Calculated properties

r²SCAN+D3(BJ) predicts that Ge1 Si1 Sn2 (Pmm2) has a mean atomic volume of 27.5 Å3/atom.
PET-OMAD-S (machine-learned potential) gives Pb7 S2 Se3 Te2 (R3m) a mean atomic volume of 37.3 Å3/atom.
rev-vdW-DF2 gives La2Lu2S4TeSe (C2) a mean atomic volume of 30.4 Å3/atom.
In experiments on unstrained CdS (F-43m), the volume is 24.81 Å³/atom (diffraction). r²SCAN predicts that cubic cadmium sulphide (F-43m) (+1.6% strain applied along the [111] axis) has a mean atomic volume of 25.5 Å3/atom.
r²SCAN gives Mg4 S1 Se2 Te1 (R3m) a mean atomic volume of 27.1 Å3/atom.
r²SCAN predicts that Al1 Ga1 N2 (P3m1) ((10-10) plane strained biaxially by +1.2%) has a mean atomic volume of 11.1 Å3/atom.
GGA-PBEsol predicts that Cd1 Pb2 S3 (Cmcm) has a mean atomic volume of 23.8 Å3/atom.
Measurements on unstrained BaSi2 (P-3m1) find a volume of 25.20 Å³/atom (diffraction). r²SCAN predicts that cubic barium disilicide (+1.5% strain applied along the [001] axis) has a mean atomic volume of 25.7 Å3/atom.
Measurements on Ag4 Sc1 (I4/m) find a volume of 17.58 Å³/atom (diffraction). r²SCAN+SOC predicts that Ag4 Sc1 (I4/m) has a mean atomic volume of 17.7 Å3/atom.
rSCAN gives RbLiSe (P4/nmm) a mean atomic volume of 26.6 Å3/atom.
mBEEF predicts that Ba1 Mg1 Tl3 (I-4m2) has a mean atomic volume of 31.1 Å3/atom.
SOGGA gives Br3 Cd1 Cl3 Rb1 Sb1 (P1) a mean atomic volume of 34.3 Å3/atom.
r²SCAN predicts that Mg5 O7 Zn2 (I4/mmm) (under 2.5 GPa) has a mean atomic volume of 9.3 Å3/atom.
OFR2 predicts that Ir3 Ru1 Sr8 (Pm-3m) has a mean atomic volume of 30.8 Å3/atom.
HISS gives stannite Ag2CdSnSe4 a mean atomic volume of 27.9 Å3/atom.
mBEEF gives As2 Lu3 S1 (P-3m1) a mean atomic volume of 21.4 Å3/atom.